Computed values

Q: What does r²SCAN give for CdHgSe2 (R3m)?
A: The volumetric mass density is 6.696 g/cm³, the mean nearest-neighbor separation is 2.664 Å, the a-axis lattice constant is 4.358 Å, the c-axis lattice parameter is 42.62 Å and the mean bond length between the Se site and its 4 nearest neighbours is 2.667 Å.

Task: estimate the r²SCAN result for BiGaO3 (#161).
Answer: volumetric mass density 8.926 g/cm³, mean nearest-neighbor separation 2.009 Å, a-axis lattice constant 5.536 Å, c-axis lattice parameter 13.74 Å and mean bond length between the Ga site and its 6 nearest neighbours 2.010 Å

Q: What does GGA-PBEsol give for In3AsSeS (C2)?
A: The volumetric mass density is 6.451 g/cm³, the mean nearest-neighbor separation is 2.798 Å, the average nearest-neighbor distance around S (CN = 6) is 2.815 Å and the average nearest-neighbor distance around Se (CN = 6) is 2.881 Å.

Task: estimate the r²SCAN result for Zn4CdS3Te2 (#1).
Answer: volumetric mass density 5.039 g/cm³, mean nearest-neighbor separation 2.430 Å, a-axis lattice constant 5.774 Å, b-axis lattice constant 7.022 Å, c-axis lattice parameter 7.050 Å and average nearest-neighbor distance around Zn (CN = 4) 2.465 Å

As measured, YNbO4 (C2/c) has a density of 5.52 g/cm³.
Task: estimate the HSE result for YNbO4 (#12).
Answer: volumetric mass density 4.498 g/cm³, mean nearest-neighbor separation 1.958 Å, a-axis lattice constant 13.44 Å, b-axis lattice constant 3.959 Å, c-axis lattice parameter 7.112 Å and cell angle beta (conventional cell) 106.4 deg

As measured, Na3TeH (Pm-3m) has a = 4.767 Å (cubic antiperovskite, 300 K, synchrotron powder XRD).
Task: estimate the r²SCAN result for Na3TeH (#221).
Answer: volumetric mass density 3.141 g/cm³, mean nearest-neighbor separation 2.550 Å, a-axis lattice constant 4.709 Å and mean bond length between the Na site and its 2 nearest neighbours 2.355 Å

Q: What does r²SCAN give for AlTe (#225) (uniaxial strain ε = -0.75% along [001])?
A: The volumetric mass density is 5.173 g/cm³, the mean nearest-neighbor separation is 2.899 Å, the min. Al–1NN distance is 2.899 Å, the maximum first-shell bond length around aluminum is 2.926 Å and the ⟨ε⊥⟩ is 0.170 %.

Q: What does r²SCAN give for Zr4InAl (P-6m2)?
A: The volumetric mass density is 6.524 g/cm³, the mean nearest-neighbor separation is 2.884 Å, the a-axis lattice constant is 4.983 Å, the c-axis lattice parameter is 5.997 Å and the average distance from the Zr site to its first coordination shell is 3.161 Å.

Q: What does GGA-PBEsol give for In3AlNAs3 (#8)?
A: The volumetric mass density is 5.583 g/cm³, the mean nearest-neighbor separation is 2.351 Å, the a-axis lattice constant is 13.50 Å, the b-axis lattice constant is 3.912 Å, the c-axis lattice parameter is 7.008 Å and the cell angle beta (conventional cell) is 101.2 deg.

Q: What does r²SCAN give for ordered Si2.5Ge0.5P4 (#9)?
A: The volumetric mass density is 2.638 g/cm³, the mean nearest-neighbor separation is 2.239 Å, the a-axis lattice constant is 9.712 Å, the b-axis lattice constant is 16.86 Å, the c-axis lattice parameter is 7.086 Å and the cell angle beta (conventional cell) is 90.46 deg.

Task: estimate the GGA-PBEsol result for ZnTi2Mo (#123).
Answer: volumetric mass density 6.994 g/cm³, mean nearest-neighbor separation 2.691 Å, a-axis lattice constant 3.203 Å, c-axis lattice parameter 5.949 Å and mean bond length between the Zn site and its 14 nearest neighbours 2.911 Å

Task: estimate the r²SCAN result for Na2CdTe2 (P3m1).
Answer: volumetric mass density 4.468 g/cm³, mean nearest-neighbor separation 2.970 Å, a-axis lattice constant 4.827 Å, c-axis lattice parameter 7.618 Å and mean bond length between the Te site and its 7 nearest neighbours 3.124 Å

Experimentally, MgCuLa (P-62m) has a = 7.725 Å (ZrNiAl type).
Task: estimate the r²SCAN result for MgCuLa (#189).
Answer: volumetric mass density 5.070 g/cm³, mean nearest-neighbor separation 2.950 Å, a-axis lattice constant 7.628 Å, c-axis lattice parameter 4.421 Å and mean bond length between the La site and its 12 nearest neighbours 3.269 Å

Task: estimate the r²SCAN result for Nb3VSn2 (#38).
Answer: volumetric mass density 8.550 g/cm³, mean nearest-neighbor separation 2.840 Å, a-axis lattice constant 4.933 Å, b-axis lattice constant 4.939 Å, c-axis lattice parameter 9.040 Å and mean bond length between the V site and its 14 nearest neighbours 3.074 Å

Q: What does r²SCAN give for Rh7Ga (Fm-3m) (+1.6% uniaxial strain along [001])?
A: The volumetric mass density is 11.90 g/cm³, the mean nearest-neighbor separation is 2.673 Å, the min. Rh–1NN distance is 2.673 Å, the maximum first-shell bond length around rhodium is 2.701 Å and the ⟨ε⊥⟩ is -0.518 %.

Task: estimate the r²SCAN result for GaAlPAs (R3m).
Answer: volumetric mass density 3.901 g/cm³, mean nearest-neighbor separation 2.389 Å, a-axis lattice constant 3.936 Å, c-axis lattice parameter 19.28 Å and mean bond length between the Ga site and its 4 nearest neighbours 2.411 Å

Q: What does GGA-PBEsol give for Li2HgGeS2Te2 (C2)?
A: The volumetric mass density is 5.054 g/cm³, the mean nearest-neighbor separation is 2.411 Å, the b-axis lattice constant is 5.878 Å, the c-axis lattice parameter is 5.802 Å and the cell angle beta (conventional cell) is 114.8 deg.

Task: estimate the r²SCAN result for LiZrAsO5 (#15).
Answer: volumetric mass density 3.918 g/cm³, mean nearest-neighbor separation 1.774 Å, a-axis lattice constant 7.827 Å, b-axis lattice constant 8.227 Å, c-axis lattice parameter 7.616 Å and cell angle beta (conventional cell) 119.0 deg

Q: What does HSE give for K2InBiIBr5 (#1)?
A: The volumetric mass density is 3.737 g/cm³, the mean nearest-neighbor separation is 3.014 Å, the a-axis lattice constant is 8.042 Å, the b-axis lattice constant is 8.186 Å, the c-axis lattice parameter is 8.470 Å and the average nearest-neighbor distance around Br (CN = 4) is 3.230 Å.

Task: estimate the GGA-PBEsol result for Tl7Sn3 (#12).
Answer: volumetric mass density 10.60 g/cm³, mean nearest-neighbor separation 3.299 Å, a-axis lattice constant 16.89 Å, b-axis lattice constant 4.868 Å, c-axis lattice parameter 6.857 Å and cell angle beta (conventional cell) 96.93 deg

Q: What does GGA-PBEsol give for LaNbS4 (#15)?
A: The volumetric mass density is 4.403 g/cm³, the mean nearest-neighbor separation is 2.455 Å, the a-axis lattice constant is 7.978 Å, the b-axis lattice constant is 13.63 Å, the c-axis lattice parameter is 6.148 Å and the cell angle beta (conventional cell) is 125.7 deg.

Task: estimate the HSE result for Pb3Hf2ZrO9 (P3m1).
Answer: volumetric mass density 9.259 g/cm³, mean nearest-neighbor separation 2.105 Å, a-axis lattice constant 5.868 Å, c-axis lattice parameter 7.301 Å and mean bond length between the Zr site and its 6 nearest neighbours 2.106 Å

Task: estimate the r²SCAN result for NbTi2SiC4 (P3m1).
Answer: volumetric mass density 4.322 g/cm³, mean nearest-neighbor separation 1.983 Å, a-axis lattice constant 3.284 Å, c-axis lattice parameter 10.89 Å and mean bond length between the Nb site and its 4 nearest neighbours 2.063 Å

Q: What does r²SCAN give for NbNi6Ge (#187)?
A: The volumetric mass density is 9.310 g/cm³, the mean nearest-neighbor separation is 2.498 Å, the a-axis lattice constant is 5.069 Å, the c-axis lattice parameter is 4.150 Å and the mean bond length between the Ge site and its 12 nearest neighbours is 2.540 Å.